Simulation summary

Task: estimate the r²SCAN+U result for the strontium cobalt niobium oxide Sr<sub>3</sub>CoNbO<sub>7</sub> (I4<sub>1</sub>cd).
Answer: atomic volume 13.5 Å³ per atom

Task: estimate the r²SCAN result for Sc2MnGa3 (P63/mmc).
Answer: atomic volume 17.1 Å³ per atom

Task: estimate the r²SCAN result for the niobium nickel silicide NbNi<sub>3</sub>Si<sub>2</sub> (C2/m).
Answer: atomic volume 12.4 Å³ per atom

Q: What does r²SCAN+rVV10 give for Li3HoEr2Te6 (C2/m)?
A: The atomic volume is 27.9 Å³ per atom.

Q: What does r²SCAN give for the strontium zirconium nitride SrZr<sub>3</sub>N<sub>4</sub> (R-3m)?
A: The atomic volume is 13.2 Å³ per atom.

Q: What does r²SCAN+rVV10 give for SrEuH2I2 (P4mm)?
A: The atomic volume is 25.3 Å³ per atom.

Q: What does r²SCAN give for the lanthanum platinum tin germanide La<sub>2</sub>Pt<sub>4</sub>SnGe<sub>3</sub> (P-4m2)?
A: The atomic volume is 20.3 Å³ per atom.

Q: What does r²SCAN give for ordered In<sub>2.5</sub>Ga<sub>0.5</sub>F<sub>4</sub> (I-4)?
A: The atomic volume is 19.9 Å³ per atom.

Q: What does r²SCAN give for Ag6PbCl8 (R-3)?
A: The atomic volume is 24.0 Å³ per atom.

Task: estimate the r²SCAN result for ZnIn6Ga (Amm2).
Answer: atomic volume 24.0 Å³ per atom

Q: What does r²SCAN give for Ho2UO6 (Immm)?
A: The atomic volume is 12.3 Å³ per atom.

Q: What does r²SCAN give for Rb3Ta(O2)4 (I-42m)?
A: The atomic volume is 16.7 Å³ per atom.
In the lab, it shows a volume of 16.76 Å³/atom (diffraction).

Task: estimate the r²SCAN+U+rVV10 result for MnAlCl5 (C2/c).
Answer: atomic volume 25.9 Å³ per atom

Q: What does r²SCAN give for BaIn2Si2 (Cmcm)?
A: The atomic volume is 27.4 Å³ per atom.

Q: What does r²SCAN+U give for Li2AgCuF6 (P21/c)?
A: The atomic volume is 11.2 Å³ per atom.

Task: estimate the r²SCAN result for MgRu<sub>2</sub>Sn intermetallic (Fm-3m).
Answer: atomic volume 15.6 Å³ per atom

Task: estimate the r²SCAN result for Sc4Mg5Zr (P4/mmm).
Answer: atomic volume 23.0 Å³ per atom

Task: estimate the r²SCAN result for the lithium strontium gallium nitride LiSrGaN<sub>2</sub> (C2/m).
Answer: atomic volume 13.0 Å³ per atom
Experiment gives LiSrGaN2 (C2/m) a volume of 13.00 Å³/atom (diffraction).

Task: estimate the r²SCAN result for the zinc tantalum sulfide ZnTa<sub>4</sub>S<sub>8</sub> (F-43m).
Answer: atomic volume 19.2 Å³ per atom

Task: estimate the r²SCAN+rVV10 result for the mercury zinc bromide HgZn<sub>2</sub>Br<sub>6</sub> (C2/c).
Answer: atomic volume 29.6 Å³ per atom

Task: estimate the r²SCAN result for Ba<sub>2</sub>Ag<sub>4</sub>InGa<sub>3</sub> intermetallic (P-4m2).
Answer: atomic volume 24.3 Å³ per atom

Task: estimate the r²SCAN+rVV10 result for the francium sodium bromide Fr<sub>3</sub>NaBr<sub>4</sub> (Cmmm).
Answer: atomic volume 44.0 Å³ per atom

Q: What does r²SCAN+rVV10 give for BSeS (P-1)?
A: The atomic volume is 22.6 Å³ per atom.

Task: estimate the r²SCAN result for the tantalum niobium boride Ta<sub>2</sub>NbB<sub>4</sub> (Immm).
Answer: atomic volume 10.4 Å³ per atom

Task: estimate the r²SCAN+rVV10 result for C<sub>17</sub>H<sub>10</sub>N<sub>4</sub>O<sub>5</sub> (C2/c).
Answer: atomic volume 9.0 Å³ per atom

Q: What does r²SCAN+U give for CsCr2ThO8 (P-1)?
A: The atomic volume is 20.9 Å³ per atom.

Task: estimate the r²SCAN+rVV10 result for the strontium zinc indium nitride Sr<sub>2</sub>ZnInN (P2<sub>1</sub>/m).
Answer: atomic volume 25.3 Å³ per atom

Task: estimate the r²SCAN+rVV10 result for C<sub>38</sub>H<sub>30</sub>CuN<sub>4</sub>O<sub>4</sub> (P-1).
Answer: atomic volume 9.2 Å³ per atom

Q: What does r²SCAN give for the titanium nickel silicide Ti<sub>2</sub>NiSi<sub>2</sub> (C2/m)?
A: The atomic volume is 13.8 Å³ per atom.

Task: estimate the r²SCAN+rVV10 result for the strontium tin bromide SrSnBr<sub>4</sub> (C2/m).
Answer: atomic volume 35.2 Å³ per atom

Q: What does r²SCAN give for YCuSn (P63mc)?
A: The atomic volume is 21.5 Å³ per atom.

Task: estimate the r²SCAN result for Sc<sub>3</sub>Mg<sub>2</sub>Pd intermetallic (Cmmm).
Answer: atomic volume 21.4 Å³ per atom